Calculated properties

PbSi4C4Sn (space group P3m1) was studied in PET-MAD-S 1.6 (machine-learned potential), where its enthalpy of formation equals 0.28 eV atom⁻¹.

BeCd2HgTe4 (space group Pm) was studied in revPBE (remark: doubtful: the cell isn't fully relaxed), where its enthalpy of formation equals -0.31 eV atom⁻¹.

HfVS4 (space group I-4m2) (at 5 GPa) was studied in WC, where its density of states within about 0.2 eV of the Fermi energy equals 0.477 states/eV per atom, its spin polarisation near the Fermi level equals 22.78 % and its highest spin moment of any atom equals 0.467 μB.

WMoSi4 (space group Cmmm) (+1.5% biaxial strain parallel to (100)) was studied in PET-OMAD-S (machine-learned potential), where its mean atomic volume equals 13.6 A^3/atom.

hexagonal ZnS was studied in GLLB-SC, where its electron band mass equals 0.20 m₀. Experimentally, ZnS (P63mc) has an electron mass of 0.28 m_e (experimental value quoted from Madelung's 1992 compilation).

Within SevenNet-0 (machine-learned potential), SnSi5C3Ge3 (space group Cm) is found to have a bulk modulus B of 99 GPa.

Within r2SCAN, MgAl2SiO6 (space group P-3m1) is found to have a calculated electronic band gap of 2.07 eV.

Cs2GeCl3I3 (space group R3m) (+1.5% strain applied along the [0001] axis) was studied in GW (G0W0 from PBE), where its calculated electronic band gap equals 1.47 eV.

Within GFN1-xTB (tight binding), wurtzite AgBr (space group P63mc) is found to have a bulk modulus B of 37 GPa. In the lab, AgBr (phase not stated) shows a bulk modulus of 40.8 GPa (293 K, cubic, from single-crystal elastic constants).

CsB2C6 (space group Amm2) (-0.8% strain applied along the [010] axis) was studied in PBE, where its a-axis length equals 6.097 Å, its b-axis lattice constant equals 5.059 Å, its c equals 9.081 Å, its mass per unit volume equals 2.686 g/cc, its avg. NN distance rNN equals 1.659 Å and its smallest first-neighbour distance of carbon equals 1.419 Å.

SnSi5C6 (space group R3) was studied in PET-OMat-S (machine-learned potential), where its bulk modulus B equals 190 GPa.

Within PET-OMat-S (machine-learned potential), YSc2AlN4 (space group I4/mmm) is found to have a frequency of the lowest Γ-point optical mode (negative values denote imaginary frequencies) of -231.1 cm⁻¹.